Compound & Space group & Case & Functional & Remark & Result & measured \\
\hline
HfSe$_4$Ta & No. 187 & - & PBE+D3(BJ) & - & D(E) averaged from about 0.2 eV below to about 0.2 eV above E$_F$ 0.485 states/eV per atom & - \\
CSiSn$_8$ & No. 44 & - & DFT-LDA & - & formation energy from the elements 0.41 eV atom⁻¹ & - \\
zirconium dioxide & No. 137 & - & CHGNet 0.3.0 (machine-learned potential) & - & volume 11.7 A^3/atom & volume 11.13 Å³/atom (diffraction) \\
AlIn$_3$P$_4$ & No. 121 & - & DFT (PBEsol) & - & calculated density 4.293 g/cc; mean nearest-neighbor separation 2.440 Å; unit-cell edge length a 5.767 Å; cell parameter along the c axis 23.04 Å & - \\
GaInN$_2$ & No. 26 & under uniaxial strain of +0.75% in the [010] direction & DFT (PBEsol) & - & unit-cell edge length a 3.330 Å; lattice constant b 5.888 Å; cell parameter along the c axis 5.440 Å; calculated density 6.618 g/cc; mean nearest-neighbor separation 2.001 Å; shortest center-to-vertex distance in the N coordination polyhedron 1.943 Å & - \\
rutile magnesium fluoride & - & under uniaxial strain of -0.8% in the [110] direction & DFT (PBE) & - & volume 11.2 A^3/atom & unstrained MgF2 (P42/mnm): volume 10.73 Å³/atom (diffraction) \\
NbSe$_2$Te$_2$W & No. 156 & - & rev-vdW-DF2 & - & formation energy from the elements -0.45 eV atom⁻¹ & - \\
HfZr2TiO8 & C222 & -1.6% uniaxial strain along [001] & r2SCAN meta-GGA & - & frequency of the lowest Γ-point optical mode (negative values denote imaginary frequencies) 90.91 1/cm & - \\
Ti2NbVN4 & C2/m & +0.8% biaxial strain in the (100) plane & GFN1-xTB (tight binding) & - & volume 8.3 A^3/atom & - \\
NaCl-type tin monoselenide & - & +2.4% biaxial strain parallel to (110) & rSCAN & - & strain energy 9.444 meV/atom; mean in-plane stress σ$_∥$ (positive = tensile) 2.276 GPa & - \\
AlAs$_2$GaIn$_2$P$_2$ & No. 6 & Pm ordered phase, 46% dissimilar pairs & DFT-LDA & doubtful: it includes the strain energy of another functional's geometry & energy relative to the Pm ordering with 62% unlike pairs 17.36 meV/atom & - \\
Nb$_3$S$_8$Ta & No. 10 & +0.75% biaxial strain parallel to (001) & DFT (PBEsol) & - & volume 19.0 A^3/atom & - \\